beta-CdTeO3 (Pnma) by HSEsol => mean atomic volume 15 Å^3/atom; vs expt.: volume = 14.95 Å³/atom (293 K, diffraction)